DFT results

We ran DFT-r2SCAN on the (001) surface of Hf2TiC3 (Immm) (4.8 Å film) and found that its theoretical E_gap is 0.00 eV. We ran r2SCAN0 on yttrium fluoride (Pm-3m, no. 221) and found that its theoretical E_gap is 10.43 eV. We ran DFT-PBE on a (11-20)-oriented Al3P2As surface (P3m1, no. 156) (5.9 Å film) and found that its theoretical E_gap is 0.38 eV. Measurements on bulk NbAs2 (C2/m) find a band gap of 0 eV (a metal, no gap). We ran DFT (LDA) on the (100) surface of NbAs2 (C2/m) (12.1 Å film) and found that its theoretical E_gap is 0.00 eV. Experimentally, bulk CdS (P63mc) has a band gap of 2.4 eV (295 K). When the (10-10) surface of greenockite (cadmium sulphide) (3.6 Å film) is calculated with PBE0@PBE, the theoretical E_gap is 3.66 eV. In the lab, bulk Si3N4 (amorphous) shows a band gap of 5.0 eV (stoichiometric). We ran HSE06@PBE on a (0001)-oriented beta-silicon nitride surface (P63/m, no. 176) (5.8 Å film) and found that its theoretical E_gap is 3.75 eV. We ran PBE+D3(BJ) on Ca2PbSnO6 (C2/m, no. 12) and found that its theoretical E_gap is 1.06 eV. When ordered RbTlBr0.5Cl2.5 (I4mm, no. 107) is calculated with DFT-HSE06, the theoretical E_gap is 1.41 eV. Experiment gives Al1.5Ga0.5O3 (alloy, R-3c) a band gap of 7.88 eV (film, XPS energy-loss onset). We ran HSE06@PBE on ordered Al1.5Ga0.5O3 (R3, no. 146) and found that its theoretical E_gap is 6.32 eV. When ordered Ge0.875Si0.125 (C2/m, no. 12) is calculated with HSE06@PBE, the theoretical E_gap is 0.78 eV. We ran DFT-HSE06 on Sn2SiGe3N8 (Pm) and found that its theoretical E_gap is 2.81 eV. In the lab, bulk LiNbO3 (trigonal, R3c) shows a band gap of 4.0 eV. When a (11-20)-oriented ferroelectric lithium niobate surface (10.3 Å film) is calculated with DFT-HSE06, the theoretical E_gap is 4.49 eV. When bulk HfSiO4 (amorphous) is measured, the band gap is 6.0 eV. When a (010)-oriented hafnium silicate surface (Cmmm, no. 65) (9.8 Å film) is calculated with HSE06@PBE, the theoretical E_gap is 2.99 eV. Measurements on bulk MoO3 (Pnma) find a band gap of 2.9 eV. We ran HSE06@PBE on a 2D sheet of α-molybdenum(VI) oxide (2 layers) and found that its theoretical E_gap is 3.26 eV. When a (001)-oriented film of Mo2Fe (about 13 Å thick ({110} on the underlying cubic axes)) is calculated with DFT-PBEsol, the theoretical E_gap is 0.00 eV. As measured, BAs (F-43m) has a band gap of 1.83 eV (zincblende, single crystal, UV-Vis transmission). We ran DFT (LDA) on zinc-blende boron arsenide and found that its theoretical E_gap is 1.12 eV. In the lab, ZnS (F-43m) shows a band gap of 3.6 eV (β, 0 K). We ran HSE06@PBE on zinc-blende ZnS and found that its theoretical E_gap is 3.31 eV. When ordered Sn0.125Si0.375Ge0.5 (I-42m, no. 121) is calculated with optB88-vdW, the theoretical E_gap is 0.52 eV. When RuTi (B2, Pm-3m) is measured, the band gap is 0 eV (a metal, no gap). When RuTi (R-3m, no. 166) is calculated with MS2, the theoretical E_gap is 0.00 eV. We ran HSE06@PBE on ordered AgCl0.6I0.4 (Immm, no. 71) and found that its theoretical E_gap is 1.92 eV. We ran DFT-PBE on CsRbLa2Si8 (C2) and found that its theoretical E_gap is 0.00 eV. We ran PBE0@PBE on YAlO3 (R-3c) and found that its theoretical E_gap is 7.77 eV. Experiment gives bulk HfS2 (P-3m1) a band gap of 1.9 eV. When a (110)-oriented hafnium disulfide surface (I-42d, no. 122) (5.8 Å film) is calculated with DFT-PBE (remark: doubtful: the cells may differ in a second way, such as a distortion that only some of them made, so their differences needn't come from the stated change), the theoretical E_gap is 1.89 eV. When NbCr2Ga (Ama2, no. 40) is calculated with DFT-PBEsol, the theoretical E_gap is 0.00 eV. When a (10-10)-oriented PbCa2F6 surface (P-3m1, no. 164) (6.8 Å film) is calculated with PBE0@PBE, the theoretical E_gap is 6.80 eV. When Sn2Ge2S3Te (Pm) is calculated with DFT-PBEsol, the theoretical E_gap is 0.34 eV. When the (100) surface of Ga5As4Sb (Imm2) (8.2 Å film) is calculated with DFT-PBEsol, the theoretical E_gap is 0.89 eV. Experiment gives KBiS2 (R-3m) an optical gap of 1.55 eV (at room temperature, by diffuse reflectance, on a powder). When a (11-20)-oriented alpha-NaFeO2-type potassium bismuth sulfide surface (8.3 Å film) is calculated with HSE06@PBE, the theoretical E_gap is 2.72 eV. We ran DFT (LDA) on the (001) surface of Ti3CN2 (I4/mmm) (6.4 Å film) and found that its theoretical E_gap is 0.00 eV. Experimentally, bulk SiO2 (hexagonal, P3121) has a band gap of 8.9 eV (direct). We ran PBE0@PBE on the (0001) surface of quartz (silica) (P3221, no. 154) (9.1 Å film) and found that its theoretical E_gap is 6.41 eV. We ran HSE06@PBE on cesium strontium bromide (Pnma, no. 62) and found that its theoretical E_gap is 5.83 eV. When bulk MgO (magnesia, Fm-3m) is measured, the band gap is 7.8 eV. When a (11-20)-oriented wurtzite magnesium oxide surface (P63mc, no. 186) (9.9 Å film) is calculated with DFT-r2SCAN, the theoretical E_gap is 3.76 eV.